Computed values

MnCuTe2 [P-3m1]; GGA-PBEsol; volume 21 Å³ per atom
InGaAlAs3 [P3m1]; GFN1-xTB (tight binding); volume 24 Å³ per atom
AlAuMn6C2 [P4/mmm]; GGA-PBE; volume 12 Å³ per atom
ordered GaP0.2As0.4Sb0.4 [R3m]; PET-OMAD-S (machine-learned potential); volume 24 Å³ per atom
Hf2MoC3 [P63mc]; GGA-PBEsol; volume 14 Å³ per atom
NdNiIn4 [Cmcm]; GGA-PBE; volume 23 Å³ per atom
Nb2TaCN2 [Immm], biaxial ε∥ = -1.5%, (001) plane; GGA-PBEsol; volume 11 Å³ per atom
Ti4LaSr2NaO12 [P-42m], biaxial ε∥ = +0.8%, (001) plane; GGA-PBE; volume 12 Å³ per atom
rocksalt SrSe; PET-OMat-S (machine-learned potential); volume 31 Å³ per atom; vs measured: volume = 30.23 Å³/atom (diffraction)
Bi2O2Te [I4/mmm]; PET-OMat-S (machine-learned potential); volume 21 Å³ per atom
Mo7Ag [C2/m], +2% biaxial strain in the (001) plane; EAM (force field); volume 16 Å³ per atom
Mg3SiGe2N6 [C2/m]; LDA; volume 9 Å³ per atom
PbNbC2 [P-3m1]; GGA-PBEsol; volume 16 Å³ per atom
hexagonal LaCl3 [P63/m], -1.6% biaxial strain in the (0001) plane; LDA; volume 24 Å³ per atom
AgInF2Cl2 [P4mm]; PBE+D3(BJ); volume 18 Å³ per atom
hexagonal close-packed Ru; optB86b-vdW; volume 13 Å³ per atom; vs measured: volume = 13.55 Å³/atom (diffraction)